{"formula": "B2 ScAg", "sg": "Pm-3m", "case": "Au substituting for Ag, 1 in 16", "xc": "r²SCAN", "lattice parameter a [Å]": 3.416, "mean distance between the dopant and its 8 nearest neighbours [Å]": 2.927, "volumetric strain based on volume per atom [%]": -0.200}
{"formula": "In3GaP4", "sg": "Pm", "xc": "GGA-PBEsol", "bulk modulus K [GPa]": 70}
{"formula": "rutile hafnium(IV) oxide", "case": "(001) slab, 6.4 Å thick film", "xc": "GGA-PBE", "ionization potential (IP) [eV]": 6.49}
{"formula": "Zn4S3Se", "sg": "Cm", "xc": "r²SCAN+rVV10", "remark": "doubtful: it includes the strain energy of another functional's geometry", "formation enthalpy [eV/atom]": -0.95}
{"formula": "Bi2Te2Se", "sg": "R-3m", "case": "neutral antisite Se on the Bi sublattice (Se(Bi)), 35 atoms/cell", "xc": "HSE", "calculated highest occupied to lowest unoccupied eigenvalue gap [eV]": 0.118, "largest on-site spin moment [μB]": 0.113}
{"formula": "Zn6P3IBr2", "sg": "P31m", "xc": "LDA", "formation enthalpy [eV/atom]": -0.31}
{"formula": "CrCo2Al", "sg": "Fm-3m", "case": "Mo atom occupying a Cr lattice site (Mo(Cr)), on 1 of 8 sublattice sites", "xc": "MACE-MPA-0 (machine-learned potential)", "energy of substitution [eV]": 0.27}
{"formula": "D03 Ta3W", "sg": "Fm-3m", "xc": "EAM (force field)", "Hill shear modulus [GPa]": 82.61, "Hill-averaged Young's modulus [GPa]": 220.1, "enthalpy of mixing ΔH_mix with respect to pure Im-3m tantalum and Im-3m tungsten [meV atom⁻¹]": -16.44, "ν_VRH": 0.332, "polycrystalline longitudinal elastic wave velocity v_l [km s⁻¹]": 4.344, "transverse wave speed c_T in a polycrystalline solid [km s⁻¹]": 2.179}
{"formula": "Hg2ZnS2Se", "sg": "P3m1", "case": "neutral antisite Hg on the Zn sublattice (Hg(Zn)), 24-atom cell, μ_i = μ_i(pure element)", "xc": "GGA-PBEsol", "remark": "doubtful: it includes the strain energy of another functional's geometry", "energy of formation [eV]": 0.60}
{"formula": "L10 NiFe", "sg": "P4/mmm", "xc": "GGA-PBEsol", "magnetic moment per atom [μB/atom]": 1.58, "expt.": "Fe0.5Ni0.5 (alloy, Fm-3m): saturation moment per atom = 1.69 μB (experimental value quoted from Swartzendruber et al.)"}
{"formula": "Cd4Zn2TeS5", "sg": "C2", "xc": "PET-MAD-S 1.6+D3(BJ) (machine-learned potential)", "bulk modulus K [GPa]": 61}
{"formula": "YAlSi", "sg": "Cmcm", "case": "(110) slab, 3.7 Å thick film", "xc": "GGA-PBEsol", "mean nearest-neighbor separation [Å]": 2.655, "vertical distance between the film's topmost and bottommost nuclei [Å]": 2.541, "shortest interatomic contact [Å]": 2.575}
{"formula": "MAX-phase Ti2CGe", "case": "vanadium atom occupying a Ti lattice site, on 1 of 16 sublattice sites", "xc": "GGA-PBE", "energy of substitution [eV]": 0.70}
{"formula": "SnSi4Ge5", "sg": "I-4m2", "case": "Ga atom occupying a Si lattice site (Ga(Si)) (site 1 of 2), on 1 of 12 sublattice sites", "xc": "GGA-PBE", "calculated highest occupied to lowest unoccupied eigenvalue gap [eV]": 0.000, "calculated largest energy gap near the Fermi level [eV]": 0.208}
{"formula": "GaAl2", "sg": "C2/c", "xc": "LDA", "remark": "doubtful: it includes the strain energy of another functional's geometry", "formation enthalpy [eV/atom]": 0.04}
{"formula": "BST 50/50", "sg": "Cm", "xc": "GGA-PBEsol", "lattice parameter a [Å]": 7.956, "length of lattice vector b [Å]": 7.864, "unit-cell parameter c [Å]": 3.938, "angle β between the conventional lattice vectors a and c [degrees]": 90.11}
{"formula": "CdZn3O4", "sg": "P3m1", "case": "neutral O vacancy (site 2 of 4), 32-atom cell", "xc": "GGA-PBEsol", "calculated largest energy gap near the Fermi level [eV]": 0.229, "calculated highest occupied to lowest unoccupied eigenvalue gap [eV]": 0.229, "expt.": "CdZn3O4 (alloy, P63mc): band gap = 2.46 eV (film, near-band-edge luminescence)"}
{"formula": "stannite copper zinc tin sulphide", "xc": "LAK", "calculated largest energy gap near the Fermi level [eV]": 0.616, "calculated highest occupied to lowest unoccupied eigenvalue gap [eV]": 0.616}
{"formula": "C40 tungsten silicide", "case": "(0001) slab, 8.9 Å thick film", "xc": "SevenNet-0 (machine-learned potential)", "surface energy [J m⁻²]": 1.08}
{"formula": "HgZnS2", "sg": "R3m", "case": "(11-20) slab, 5.9 Å thick film", "xc": "HSE06@PBE", "calculated smallest direct gap [eV]": 2.536}
{"formula": "Hf3TiMo2N6", "sg": "P-62m", "xc": "PET-MAD-S 1.6 (machine-learned potential)", "formation enthalpy [eV/atom]": -1.40}
{"formula": "NiAs-type manganese monoselenide", "case": "Au atom occupying a Mn lattice site (Au(Mn)), on 1 of 18 sublattice sites", "xc": "LDA", "remark": "doubtful: it includes the strain energy of another functional's geometry", "energy of substitution [eV]": 1.22}
{"formula": "Hf2CN", "sg": "R-3m", "case": "neutral C vacancy (V(C)), 32 atoms/cell", "xc": "r²SCAN", "density of electronic states g(E) within roughly 0.4 eV on either side of the Fermi level [states/eV per atom]": 0.224}
{"formula": "Th2S3-type dititanium trioxide", "sg": "Pnma", "case": "(001) slab, 8.2 Å thick film", "xc": "AM05", "work function φ [eV]": 3.64, "expt.": "Ti2O3 (R-3c): work function = 3.9 eV (single crystal, (10-12) face, UHV cleaved)"}